MACE-MPA-0 (machine-learned potential) gives LiInPb2O6 in P-31m a volume of 13.5 Å³ per atom. r2SCAN predicts that Pb4CdS4Te in I4/m, No. 87 (uniaxial [100] strain of -0.5%) has a volume of 27.1 Å³ per atom. MACE-MPA-0 (machine-learned potential) gives K2CdGe in Cmcm, No. 63 (pressure: 3 GPa) a volume of 29.7 Å³ per atom. As measured, S (Fddd) at ambient pressure has a volume of 25.76 Å³/atom (298 K, diffraction). rev-vdW-DF2 gives S in C2/c, No. 15 (pressure: 8 GPa) a volume of 18.8 Å³ per atom. PET-MAD-S 1.6 (machine-learned potential) predicts that Mo2VSi2 in P4/mbm, No. 127 has a volume of 13.9 Å³ per atom. r2SCAN gives In3Ga3Sb2As4 in P3m1, No. 156 a volume of 27.8 Å³ per atom. PET-OMat-S (machine-learned potential) gives Fe2Si8As3P5 in P1, No. 1 (P1 configuration, 58% heteroatomic pairs) a volume of 16.8 Å³ per atom. EAM (force field) predicts that TaAu2Cu in P4/mmm, No. 123 (remark: doubtful: it relaxed to a cell whose proportions differ from the given one's by over 8%) has a volume of 16.4 Å³ per atom. PET-OMat-S (machine-learned potential) predicts that Cu2TiSeTe2 in Cmc2_1, No. 36 has a volume of 21.4 Å³ per atom. PBEsol+SOC predicts that Na2Ga2GeSn in P-6m2, No. 187 has a volume of 20.7 Å³ per atom. r2SCAN gives Cd3Zn2Se3Te2 in R3m, No. 160 (pressure: 4 GPa) a volume of 22.1 Å³ per atom. optB88-vdW gives TiZrCN in P4mm, No. 99 a volume of 11.5 Å³ per atom. r2SCAN predicts that Zr5N4 in R-3m (at 5 GPa) has a volume of 13.1 Å³ per atom. WC predicts that Sr4BaS5 in I4/mmm, No. 139 has a volume of 27.9 Å³ per atom. PBEsol gives Sr4PSbICl in P-1, No. 2 (P2/m-type ordering) a volume of 34.3 Å³ per atom. When MoNi3 (Pmmn) is measured, the volume is 11.90 Å³/atom (diffraction). GAM gives MoNi3 in Pm-3n, No. 223 a volume of 12.1 Å³ per atom. r2SCAN predicts that ScVTa2O8 in P2, No. 3 (-1.5% equibiaxial strain in (001)) has a volume of 11.2 Å³ per atom. Experiment gives C24H18N6 (P-1) a volume of 10.20 Å³/atom (298 K, diffraction). rVV10 gives C24H18N6 in P-1, No. 2 a volume of 9.7 Å³ per atom. BEEF-vdW predicts that HoCo3Cu2 in P6/mmm, No. 191 has a volume of 14.5 Å³ per atom. LDA predicts that Mn2NiPd in P4/nmm, No. 129 (remark: not the ground state; doubtful: it relaxed to a cell whose proportions differ from the given one's by over 8%) has a volume of 11.2 Å³ per atom. PET-OMat-S (machine-learned potential) predicts that Ba5SrLa2In8 in I4/mmm, No. 139 (-1% equibiaxial strain in (100)) has a volume of 35.9 Å³ per atom. SevenNet-0 (machine-learned potential) gives K2FeFCl4 in P4/mmm, No. 123 (remark: not the ground state) a volume of 26.6 Å³ per atom. r2SCAN+SOC gives Ti4VIn3 in I4/mmm, No. 139 (uniaxial [100] strain of +2%) a volume of 18.0 Å³ per atom. PBEsol gives PbV2O6 in P-31m, No. 162 a volume of 12.5 Å³ per atom. MACE-MPA-0 (machine-learned potential) gives Rb5AuO2Se in P4/mmm, No. 123 a volume of 33.0 Å³ per atom. When FeNbF6 (R-3) at ambient pressure is measured, the volume is 14.92 Å³/atom (diffraction). r2SCAN gives FeNbF6 in Fm-3m (at 1.5 GPa) a volume of 15.7 Å³ per atom. When LiGaSe2 (Pna21) is measured, the volume is 22.98 Å³/atom (diffraction). PET-OMat-S+D3(BJ) (machine-learned potential) gives LiGaSe2 in Ibam, No. 72 a volume of 21.2 Å³ per atom. PBEsol gives Sn3Si3N8 in Pm, No. 6 a volume of 13.2 Å³ per atom. PBEsol predicts that MoRu4Ge3 in I4/mmm, No. 139 has a volume of 13.8 Å³ per atom. As measured, PdAsSe (P213) has a volume of 18.87 Å³/atom (diffraction). r2SCAN gives PdAsSe in P2_13, No. 198 a volume of 19.3 Å³ per atom. r2SCAN+D3(BJ) gives CTe2 in Pbcn, No. 60 a volume of 34.9 Å³ per atom. rev-vdW-DF2 predicts that HfPtTe4 in C2/m, No. 12 has a volume of 28.7 Å³ per atom.